Calculated properties

Crystal, Symmetry, System, Method, Remark, Result, experiment
In3PAsSb, Pm, "uniaxial strain ∥ [100]: -3.6%, transverse dimensions constant", SOGGA, -, reflectance R at λ = 589 nm 40.82 %; real part of the complex refractive index at 589 nm 4.027; real part of the complex refractive index at 193 nm 0.888; extinction coefficient k at 193 nm 2.271, -
ordered Ba3Mg0.5Hg0.5, I4/mmm, -, DFT (LDA), -, average DOS within approximately ±0.2 eV of the Fermi level 1.344 states/eV per atom, -
Cr5Co, Cmmm, using the V5Co cell parameters, DFT (PBEsol), -, mean nearest-neighbour (NN) spacing 2.481 Å; average distance from the Cr site to its first coordination shell 2.609 Å, -
Si2CGe, Pmc21, -1.5% biaxial strain in the (100) plane, DFT (r2SCAN), -, mean atomic volume 14.6 Å3/atom, -
RbZn2Cl5, C2, -, DFT (PBEsol), without LO-TO splitting, highest optical phonon frequency at Γ 344 cm⁻¹, -
Fe3Al, I4/mmm, -2% biaxial strain in the (001) plane, DFT (PBEsol), -, mean atomic volume 11.3 Å3/atom, -
Au4Sn2BiSb, I-4m2, -, HSE12s, -, average DOS within approximately ±0.2 eV of the Fermi level 0.353 states/eV per atom, -
Fe7Cr6, R-3m, -, DFT (PBEsol), doubtful, net magnetic moment μ 0.24 μB per atom, -
Pt8Zr, I4/mmm, -, BLYP, -, formation energy from the elements -0.52 eV/atom, -
Pb2FeSbO6, Fm-3m, -, DFT (r2SCAN), not the ground state, effective mass of electrons 0.54 m₀, -
FeIr6Cu, P4/mmm, -3.6% uniaxial strain along [110], DFT (LDA), -, net magnetic moment μ 0.00 μB per atom, -
beta-GaSe, P63/mmc, -2% uniaxial strain along [11-20], rev-vdW-DF2, -, theoretical electronic band gap 0.88 eV, unstrained GaSe (P63/mmc): band gap = 2.0 eV